| Compound | Symmetry | System | experiment | Functional | Remark | Result |
|---|---|---|---|---|---|---|
| K2NiI2Br2 | Fmmm, no. 69 | - | - | HSE06 hybrid DFT | - | calculated direct gap Eg^dir 2.11 eV; calculated band gap with SOC 2.02 eV |
| Ag8SnSe6 | Pmn21 | on the r2SCAN structure | band gap = 0.8 eV (powder, optical absorption) | evGW0 | it relaxed far from the starting structure | calculated direct gap Eg^dir 0.98 eV |
| delafossite CuFeO2 | - | - | - | r²SCAN0 | - | calculated direct gap Eg^dir 2.98 eV |
| K2PtAs2 | Cmcm, no. 63 | - | - | GW (G₀W₀@HSE06) | - | calculated direct gap Eg^dir 1.16 eV; calculated band gap with SOC 1.17 eV; calculated lowest direct energy gap with spin–orbit effects 1.19 eV |
| AgCuCoF6 | P-31c | - | - | r²SCAN+U | - | calculated direct gap Eg^dir 0.42 eV |
| pseudobrookite MgTi2O5 | - | r2SCAN-optimized structure | band gap = 3.6 eV (298 K) | G₀W₀@HSE06 | - | calculated direct gap Eg^dir 5.23 eV |
| paraguanajuatite (Bi2Se3) | - | - | band gap = 0.27 eV (tetradymite, 298 K) | HSEsol | - | calculated direct gap Eg^dir 0.77 eV |
| CaY3Ti4O12 | P1, no. 1 | - | - | r²SCAN+U | - | calculated direct gap Eg^dir 0.90 eV |
| CdZnO2 | P-4m2, no. 115 | - | - | GW (G₀W₀@r²SCAN) | - | calculated direct gap Eg^dir 1.53 eV; calculated band gap with SOC 1.51 eV; calculated lowest direct energy gap with spin–orbit effects 1.51 eV |
| Ca3Mg2Cu2Sb4 | P-3m1 | - | - | GW (G₀W₀@r²SCAN) | - | calculated direct gap Eg^dir 1.62 eV; calculated band gap with SOC 0.69 eV; calculated lowest direct energy gap with spin–orbit effects 1.48 eV |
| BaIrF6 | R-3, no. 148 | - | - | GW (G₀W₀@r²SCAN) | - | calculated direct gap Eg^dir 3.18 eV; Z(VBM) 0.70; quasiparticle renormalization factor Z at the CBM 0.68 |
| La3BiO3 | C2/m | - | - | GW (G₀W₀@r²SCAN) | - | calculated direct gap Eg^dir 1.48 eV; calculated band gap with SOC 1.18 eV; calculated lowest direct energy gap with spin–orbit effects 1.34 eV |